r2SCAN predicts that GdRu2Si2 (I4/mmm, No. 139) has a total magnetic moment per atom of 1.44 μ_B/atom. Experimentally, it has a saturation moment per atom of 1.4 μB (ThCr2Si2-type tetragonal, forced ferromagnetic, single crystal, 5 K, magnetization).

r2SCAN predicts that Cu3Ge2Li2Ni (P4/nmm, No. 129) has a total magnetic moment per atom of 0.00 μ_B/atom.